Simulation summary

1. GeSSe, 2D slab, two layers, turned 180°, Se over S: LDA calculated E_gap 0.00 eV
2. CoTe2, 2D slab, two layers, turned 180°, Te over Te: PBEsol density of states within about 0.2 eV of the Fermi energy 0.705 states/eV per atom
3. wurtzite CdSe (P63mc): PBEsol V/N 28.0 Å³ per atom; vs experiment: volume 28.05 Å³/atom (diffraction)
4. RbAu3PBr (P3m1): PBEsol ρ_calc 7.722 g/cm3, mean nearest-neighbour distance 2.562 angstrom, a-axis lattice constant 5.862 angstrom, cell length c 5.689 angstrom, average distance d_avg from Br to the 3 nearest atoms 2.695 angstrom
5. ordered Ba0.5Sr0.5Mg2Bi2 (P-3m1), 1 + 1 superlattice: PBEsol harmonic mean of the directional hole effective masses 0.089 m₀
6. ordered WTaS1.5Te1.5Se (P3m1): rVV10 density of states within about 0.4 eV of the Fermi energy 0.495 states/eV per atom
7. WTe2, 2D slab, two layers, parallel, Te over Te: HSE06 (remark: doubtful: the step to a band edge, which was taken from another method's bands, may not hold here) VBM depth below vacuum 5.01 eV
8. AlInGa4P6 (P3m1), 2 + 2 superlattice: GFN1-xTB (tight binding) V/N 22.7 Å³ per atom
9. InSe, 2D slab, two layers, turned 180°, Se over a hollow: PET-OMat-S+D3(BJ) (machine-learned potential) bilayer E_bind per unit area 0.305 J/m2
10. SiGeC6 (P-4m2), 2 + 2 superlattice: GFN1-xTB (tight binding) V/N 8.4 Å³ per atom
11. PdPtGeSi (Pm), 1 + 1 superlattice: PBE V/N 16.0 Å³ per atom
12. InGaTe2, sheet: SCAN calculated min. direct gap 1.575 eV
13. KLiTa2O6 (R3): SevenNet-l3i5 (machine-learned potential) maximum zone-centre phonon frequency ω_max of the modelled cell 920.6 cm^-1
14. HfZrTi2Ge4 (P2/m), 2 + 2 superlattice: TPSS (remark: doubtful: it includes the strain energy of another functional's geometry) E_f -0.56 eV atom⁻¹
15. HfSe2, 2D slab, two layers, parallel, Se over Se: PBE+D3(BJ) VBM depth below vacuum 5.46 eV
16. NbWGeSi3 (Cm): r2SCAN E_f -0.29 eV atom⁻¹